DFT results

hexagonal W2NbTaS4Se4 in P-6m2, (0001) biaxial strain, ε = +1.6% | LDA (VWN) | electronic density of states near the Fermi level (within about 0.4 eV) 0.416 states/eV per atom
monoclinic PbTl2Se3 in C2/m | PBEsol | electronic density of states near the Fermi level (within about 0.4 eV) 0.435 states/eV per atom
monoclinic Al9Ir2 in P21/c, [001] axis strained uniaxially by -3.6% | PBE | electronic density of states near the Fermi level (within about 0.4 eV) 0.216 states/eV per atom | strain energy Es 14.00 meV/atom | uniaxial stress (tension positive) -7.542 GPa
monoclinic ZrHf2CN2 in C2, C2 site ordering | PBE | electronic density of states near the Fermi level (within about 0.4 eV) 0.267 states/eV per atom
Al4B2N3P3 in P3m1 | LDA | electronic density of states near the Fermi level (within about 0.4 eV) 0.186 states/eV per atom
monoclinic Nb4TaZrN6 in C2/m, (100) biaxial strain, ε = +2% | r²SCAN | electronic density of states near the Fermi level (within about 0.4 eV) 0.300 states/eV per atom | strain energy Es 12.05 meV/atom | mean in-plane stress (negative in compression) 8.819 GPa
FeCr2S4 in Fd-3m, at 5 GPa | r²SCAN | electronic density of states near the Fermi level (within about 0.4 eV) 0.364 states/eV per atom | electron spin polarization in an energy window around EF 96.53 % | highest spin moment of any atom 3.208 Bohr magnetons [expt.: FeCr2S4 (Fd-3m) at ambient pressure: ordered moment = 3.69 μB (for Fe, 4 K, neutron powder diffraction)]
NbMoS4 in P-3m1, -0.8% biaxial strain in the (0001) plane | LDA (remark: doubtful: the average over energy may be far from the value at the Fermi level itself, and can even change the other way) | electronic density of states near the Fermi level (within about 0.4 eV) 0.352 states/eV per atom
monoclinic CuCo7Ta4 in C2/m, (100) biaxial strain, ε = +1% | PBEsol | electronic density of states near the Fermi level (within about 0.4 eV) 1.352 states/eV per atom | strain energy Es 3.626 meV/atom | mean in-plane stress (negative in compression) 4.877 GPa
orthorhombic CoMn in Amm2 | r²SCAN | electronic density of states near the Fermi level (within about 0.4 eV) 0.883 states/eV per atom | highest spin moment of any atom 2.435 Bohr magnetons
trigonal CrMo2Zr3N6 in P3m1 | PBE (remark: not the ground state) | electronic density of states near the Fermi level (within about 0.4 eV) 0.454 states/eV per atom | electron spin polarization in an energy window around EF 7.79 % | highest spin moment of any atom 2.092 Bohr magnetons
trigonal Nb4Zr2C3N3 in P3m1, (10-10) biaxial strain, ε = +1.2% | PBE | electronic density of states near the Fermi level (within about 0.4 eV) 0.312 states/eV per atom | strain energy Es 5.657 meV/atom | mean in-plane stress (negative in compression) 6.760 GPa
monoclinic NiPdGeSi in Pm, at 6 GPa | WC | electronic density of states near the Fermi level (within about 0.4 eV) 0.273 states/eV per atom
trigonal Sn4Cd3MgO8 in P3m1, lattice parameters set to MgCd3Zn4O8 values | PBEsol (remark: doubtful) | electronic density of states near the Fermi level (within about 0.4 eV) 0.092 states/eV per atom
cubic Co7Zr4Ge6 in Im-3m, (111) biaxial strain, ε = +1.2% | PBE | electronic density of states near the Fermi level (within about 0.4 eV) 0.556 states/eV per atom | strain energy Es 4.525 meV/atom | mean in-plane stress (negative in compression) 4.071 GPa
monoclinic Ru6Ta5Ti in P2/m, at 6 GPa | PBEsol | electronic density of states near the Fermi level (within about 0.4 eV) 0.590 states/eV per atom
Sr3CrN3 in P63/m, +1% uniaxial strain along [0001] | PBE | electronic density of states near the Fermi level (within about 0.4 eV) 0.277 states/eV per atom | strain energy Es 0.481 meV/atom | uniaxial stress (tension positive) 0.811 GPa
monoclinic Pd2SeS3 in Pc, (001) biaxial strain, ε = +0.8% | PBE | electronic density of states near the Fermi level (within about 0.4 eV) 0.187 states/eV per atom
VPt2Si3 in Pmc21, +2.4% biaxial strain in the (001) plane, other dimensions held | PBEsol | electronic density of states near the Fermi level (within about 0.4 eV) 0.387 states/eV per atom | strain energy Es 20.72 meV/atom | mean in-plane stress (negative in compression) 9.371 GPa
hexagonal NbBaO3 in P63/mmc | PBEsol | electronic density of states near the Fermi level (within about 0.4 eV) 0.221 states/eV per atom
Li18Sn5Si3 in P3m1, on the lattice of Li18Si3Ge5 | r²SCAN | electronic density of states near the Fermi level (within about 0.4 eV) 0.188 states/eV per atom
cubic In6IrSi2O8 in Fm-3m, (001) biaxial strain, ε = -3.6% | PBE (remark: doubtful) | electronic density of states near the Fermi level (within about 0.4 eV) 0.138 states/eV per atom
RuIr3Si8 in C2/m | r2SCAN+rVV10 | electronic density of states near the Fermi level (within about 0.4 eV) 0.394 states/eV per atom
TiVO4 in P-421m, +3% biaxial strain in the (100) plane, other dimensions held | PBEsol | electronic density of states near the Fermi level (within about 0.4 eV) 0.400 states/eV per atom | electron spin polarization in an energy window around EF 89.14 % | highest spin moment of any atom 0.962 Bohr magnetons | mean in-plane stress (negative in compression) 13.12 GPa